Computed values

Task: estimate the DFT-PBE result for trigonal Cu2Co [P-3m1].
Answer: density of states within about 0.2 eV of the Fermi energy 0.760 states/eV per atom, ⟨vF⟩ 4.017 10⁵ m/s, spin polarization around the Fermi energy -55.70 % and largest atomic spin magnetic moment 1.567 Bohr magnetons

Q: What does DFT-PBEsol give for Sc2InAlN4 [P4/mmm] (-1% uniaxial strain along [001])?
A: The energy relative to the unstrained structure is 1.039 meV per atom and the σ_uniaxial (tensile > 0) is -2.928 GPa.

Task: estimate the DFT-PBEsol result for β-Ge3N4 [P63/m] (-3.6% biaxial strain in the (0001) plane, other dimensions held).
Answer: ⟨dNN⟩ 1.796 angstrom, shortest N nearest-neighbour distance 1.789 angstrom and maximum first-shell N–neighbour separation r_max 1.811 angstrom

Experimentally, InSb (F-43m) has a volume of 33.98 Å³/atom (diffraction).
Task: estimate the RPBE result for wurtzite InSb.
Answer: volume 37.9 Å^3/atom

Q: What does EAM (force field) give for NiAg7 [Cmmm]?
A: The volume is 16.5 Å^3/atom.

When CuAu (P4/mmm) is measured, a = 2.8, c = 3.67 Å (X-ray diffraction). When CuAu (tetra-auricupride, P4/mmm) is measured, the density is 15.03 g/cm³.
Q: What does DFT-PBEsol give for L10 CuAu [P4/mmm]?
A: The crystallographic density Dx is 15.22 g/cc, the ⟨dNN⟩ is 2.681 angstrom, the cell length a is 2.808 angstrom and the ⟨dNN⟩ (Au site, 12-fold coordination) is 2.723 angstrom.

Q: What does DFT (LDA) give for tetragonal Zr2SrBaO6 [P4/mmm]?
A: The calculated Eg is 3.15 eV.

Task: estimate the WC result for Pt2Ni2SiGe3 [Pm] (-1.5% biaxial strain in the (010) plane).
Answer: density of states within about 0.2 eV of the Fermi energy 0.312 states/eV per atom

Task: estimate the DFT-PBEsol result for orthorhombic FeSeS [Pmn21] (-2.4% biaxial strain in the (100) plane).
Answer: cell length a 3.503 angstrom, b-axis length 4.455 angstrom, lattice parameter c 5.396 angstrom, crystallographic density Dx 6.580 g/cc, ⟨dNN⟩ 2.204 angstrom and shortest S nearest-neighbour distance 2.171 angstrom

Task: estimate the DFT-r2SCAN result for cubic TiSiO4 [F-43m] (+1.2% shear strain between [110] and [001]) (remark: doubtful).
Answer: effective mass of electrons 4.09 m₀

Task: estimate the SevenNet-l3i5 (machine-learned potential) result for Ir2PtCoSi4 [Pm].
Answer: ΔHf -0.64 eV per atom

Q: What does MACE-MPA-0 (machine-learned potential) give for tetragonal Sn3CuO4 [P4mm] (at 3 GPa)?
A: The volume is 17.3 Å^3/atom.

Q: What does MACE-MPA-0 (machine-learned potential) give for Pd3Co5Si8 [Cm] (+3% uniaxial strain along [100], other dimensions held)?
A: The energy relative to the unstrained structure is 8.229 meV per atom and the σ_uniaxial (tensile > 0) is 6.730 GPa.

Task: estimate the DFT-PBE result for rhombohedral ordered AlAs0.5Sb0.5 [R3m] (+1.6% biaxial strain in the (0001) plane) (remark: without LO-TO splitting).
Answer: highest-frequency Γ mode without LO–TO splitting 341 1/cm

Q: What does DFT-PBEsol give for SrZn4S5 [R-3m]?
A: The effective mass of electrons is 0.23 m₀.

Q: What does PBE+D3(BJ) give for hexagonal MoSSe [P63mc] (+0.8% biaxial strain in the (0001) plane)?
A: The energy relative to the unstrained structure is 1.604 meV per atom and the average in-plane stress (tensile positive) is 1.945 GPa.